DFT results

- WAl5 (P6322): EAM (force field) V/N 16.9 Å^3/atom
- tetragonal RhTi2 (I4/mmm): r²SCAN V/N 15.2 Å^3/atom
- orthorhombic Co3Ir2Ni3 (Pmm2), SL with (m, n) = (1, 1): r²SCAN magnetic moment 1.15 μB per atom
- cubic Cu3FeSe4 (P-43m): AM05 magnetic moment 0.38 μB per atom
- trigonal Cs3Rb3Se5Te (P31m), SL with (m, n) = (1, 1): DFT-LDA frequency of the highest optical mode at Γ in the computed cell 230.7 cm^-1, median optical excitation energy 5.073 eV
- orthorhombic Ir5W (Cmmm): GGA-PBEsol heat of formation -0.22 eV/atom
- tetragonal AgRuW2 (P4/mmm): SCAN (remark: doubtful: it includes the strain energy of another functional's geometry) heat of formation 0.46 eV/atom
- orthorhombic Ru2Ta5V5 (Pmma), SL with (m, n) = (2, 2): HSE electronic density of states near the Fermi level (within about 0.4 eV) 0.625 states/eV per atom
- Ag2BrI, nanosheet, 2L, θ = 180°, I-over-hollow registry: r2SCAN+D3(BJ) bilayer E_bind per unit area 0.234 J m⁻²
- orthorhombic CdSeTe2Zn2 (C222): r²SCAN a-axis lattice constant 4.245 Å, unit cell dimension b 7.432 Å, lattice constant c 9.817 Å, calculated density 6.191 g/cc, average nearest-neighbor distance 2.649 Å, average bond length from Cd to its 4 closest atoms 2.834 Å
- trigonal C3Hf2Y (P-3m1): PET-OMat-S (machine-learned potential) second-order elastic constant C44 131.1 GPa, frequency of the highest optical mode at Γ in the computed cell 586.6 cm^-1, Poisson's ratio (Voigt–Reuss–Hill average) 0.233, longitudinal sound speed in the polycrystalline material 5.992 km s⁻¹, v_t (polycrystal) 3.535 km s⁻¹, Debye temperature Θ_D from the average sound velocity 488.3 K
- rhombohedral Rh3Ti2Zn3 (R-3m), SL with (m, n) = (1, 1): r²SCAN heat of formation -0.45 eV/atom
- Heusler AlNi2Ta: GGA-PBEsol bulk modulus K 210 GPa
- rhombohedral Se4WZr (R3m), SL with (m, n) = (2, 2): r2SCAN+rVV10 calculated density 7.173 g/cc, average nearest-neighbor distance 2.615 Å, a-axis lattice constant 3.491 Å, lattice constant c 77.76 Å, average bond length from Zr to its 6 closest atoms 2.658 Å, average bond length from W to its 6 closest atoms 2.574 Å
- KAgBr2 (P4/mmm), 1 + 1 superlattice: DFT-LDA electron effective mass 0.22 m_0
- tetragonal CrPt (P4/mmm): TM electronic density of states near the Fermi level (within about 0.4 eV) 0.998 states/eV per atom, electron spin polarization in an energy window around E_F 28.68 %, max. atomic spin moment m_s 0.949 μB [experimental value: CrPt (CuAu (L1_0) type, P4/mmm): ordered moment = 2.24 μB (for Cr, 298 K, neutron diffraction)]
- L12 CrPt3: MS-B86bl magnetic moment 0.70 μB per atom [experimental value: saturation moment per atom = 0.63 μB (spontaneous magnetization)]
- orthorhombic AuLiSe (Cmcm): HSE heat of formation -0.73 eV/atom
- tetragonal AgAlCuFeS4 (I-4), SL with (m, n) = (1, 1): DFT-LDA (remark: not the ground state) magnetic moment 0.53 μB per atom
- orthorhombic AgBaBiPdSb (Pma2), SL with (m, n) = (2, 2): GGA-PBEsol electronic density of states near the Fermi level (within about 0.4 eV) 0.391 states/eV per atom
- tetragonal CoFeSc4 (I422): HSE heat of formation 0.15 eV/atom
- RbZnP (P63/mmc): r²SCAN directional harmonic mean hole mass ⟨1/m_h*⟩⁻¹ 0.218 m_0, Voigt–Reuss–Hill shear modulus 28.85 GPa, Young's modulus E in the Hill approximation 70.09 GPa, second-order elastic constant C11 114.0 GPa, second-order elastic constant C12 30.35 GPa, second-order elastic constant C13 10.85 GPa
- orthorhombic AuCuHf2Sc4 (Pmmm), SL with (m, n) = (1, 1): r²SCAN heat of formation -0.24 eV/atom
- orthorhombic GeNb5RuSi (Pmm2), SL with (m, n) = (1, 1): MS-B86bl electronic density of states near the Fermi level (within about 0.4 eV) 0.517 states/eV per atom